Calculated properties

Ge3Si3N8 (R-3m), +0.5% biaxial strain in the (0001) plane; PBE; hole mass (harmonic mean over directions) 0.840 m_e; energy relative to the unstrained cell 0.732 meV/atom; mean in-plane stress, positive in tension 3.209 GPa
beta-NaS, +1% [0001] uniaxial strain, lateral dimensions fixed; GW (G0W0 from PBE); theoretical band gap 2.83 eV
Ge2Bi2SeTe4 (Cm); HSE06@PBE; theoretical smallest direct gap 0.637 eV
MgZnGe2O6 (R3); rigid-ion Morse (force field); elastic constant C44 59.97 GPa; Poisson's ratio (Hill average) 0.295; longitudinal speed of sound in a polycrystal 7.432 km/s; transverse speed of sound in a polycrystal 4.004 km/s; elastic Debye temperature 621.4 K
tetragonal YOCl (P4/nmm); LDA; theoretical smallest direct gap 4.948 eV
PtSeTeZn (P4/mmm, #123), uniaxial strain ∥ [110]: +1.2%; r2SCAN; mean transverse strain -0.247 %
S8Sn3Zr (R-3m, #166); PBE (remark: without LO-TO splitting); highest zone-center phonon 316 cm-1
Se2Zr, free-standing 2D crystal; PBEsol; theoretical band gap 0.33 eV
alpha-Br3CsPb, [001]–[110] shear strain: +1.5%; HSEsol; theoretical smallest direct gap 2.351 eV
AlNb2O8Sc (Cm, #8); r2SCAN; volume 12.8 Å³/atom
ordered WS1.5Se0.5 (P3m1, #156), biaxially strained by +2.4% in the (0001) plane; PBE+D3(BJ) (remark: doubtful); static dielectric constant 12.4
rock-salt PbTe (Fm-3m), +1.2% uniaxial strain along [001]; PBE0@PBE; theoretical smallest direct gap 1.599 eV [observed: unstrained PbTe (rocksalt, Fm-3m): smallest direct gap 0.32 eV (300 K)]
ordered Cd0.5Hg0.5S (P3m1, #156), biaxially strained by +0.8% in the (10-10) plane; LDA; volume 24.8 Å³/atom
CdPbS2 (Cm, #8); PBEsol; theoretical band gap 1.23 eV
AsGa (P6_3mc, #186), lattice fixed to that of InAs; PET-OMAD-S (machine-learned potential); shear modulus (Hill average) 27.77 GPa; Young's modulus (Hill average) 57.10 GPa; elastic constant C11 58.63 GPa; elastic constant C12 3.57 GPa; elastic constant C13 -1.60 GPa; elastic constant C33 63.43 GPa [observed: unstrained AsGa (F-43m): Young's modulus 124 GPa; unstrained AsGa (phase not stated): shear modulus 46.6 GPa (isotropic average)]
ordered GaP0.5As0.5 (P3m1, #156); PET-OMAD-S (machine-learned potential); shear modulus (Hill average) 40.14 GPa; Young's modulus (Hill average) 101.1 GPa; elastic constant C11 131.0 GPa; elastic constant C12 51.05 GPa; elastic constant C13 29.64 GPa; elastic constant C33 148.6 GPa
δ-H2Ti, at 3 GPa; LDA; volume 6.7 Å³/atom [observed: H2Ti (Fm-3m) at ambient pressure: volume 7.42 Å³/atom (diffraction)]
AsGa3O12P2 (C2, #5), biaxially strained by +0.8% in the (001) plane; PBEsol; electron effective mass 0.59 m_e
wurtzite AsIn; vdW-DF-C09 (remark: doubtful); elastic constant C44 18.88 GPa; Poisson's ratio (Hill average) 0.335; Vickers hardness (empirical estimate) 3.080 GPa; longitudinal speed of sound in a polycrystal 3.880 km/s; transverse speed of sound in a polycrystal 1.933 km/s; elastic Debye temperature 210.5 K [observed: AsIn (F-43m): Poisson's ratio 0.282 (isotropic average of measured elastic constants), Knoop hardness 4.22 GPa, longitudinal speed of sound 4.28 km/s, transverse speed of sound 2.35 km/s; AsIn (zinc blende, F-43m): Debye temperature 247 K]
antifluorite K2Se, biaxially strained by -1.5% in the (001) plane; GW (G0W0 from PBE); theoretical smallest direct gap 4.013 eV
Cu3In3TiV (P4mm, #99); PBEsol; formation energy 0.05 eV/atom
Al2As3GaIn3P3 (Cm, #8); PET-MAD-S 1.6 (machine-learned potential); volume 24.3 Å³/atom
Ag4LiSb2 (R-3m, #166); vdW-DF-C09; density of states within about 0.2 eV of the Fermi level 0.315 states/eV per atom
Ti2SiPb (P-6m2), on the lattice of Ti2SiGe; rev-vdW-DF2; density of states within about 0.2 eV of the Fermi level 0.579 states/eV per atom; mean Fermi velocity 2.993 10⁵ m/s
AlFe2Mo (I4/mmm, #139); r2SCAN; density of states within about 0.4 eV of the Fermi level 0.566 states/eV per atom; largest spin moment on one atom 2.177 μB
alpha-PbO2-type O2Sn (Pbcn, #60); LDA (remark: doubtful); hole mass (harmonic mean over directions) 2.249 m_e
AgAl4Ni3 (Cmmm, #65), biaxially strained by -0.75% in the (001) plane; CHGNet 0.3.0 (machine-learned potential); volume 13.1 Å³/atom
ordered NbAs0.5P0.5 (Imm2, #44); PBE; lattice constant a 3.384 Å; lattice constant b 3.432 Å; lattice constant c 11.59 Å; density 7.197 g/cm³; mean distance to the nearest neighbour 2.565 Å; shortest distance from P to its first shell of neighbours 2.537 Å
half-Heusler AsLiMg, uniaxial strain ∥ [001]: -0.75%; PBE; volume 19.8 Å³/atom
Ag2La2O10V3 (I4/mmm, #139); PBE+U; lattice constant a 3.934 Å; lattice constant c 27.50 Å
orthorhombic tridymite (O2Si) (C222_1, #20), uniaxial strain ∥ [100]: +1.6%; AM05; lowest optical phonon at the zone centre (negative if imaginary) 56.14 cm⁻¹
CaI2 (Pnnm, #58); PET-MAD-S 1.6 (machine-learned potential); volume 41.5 Å³/atom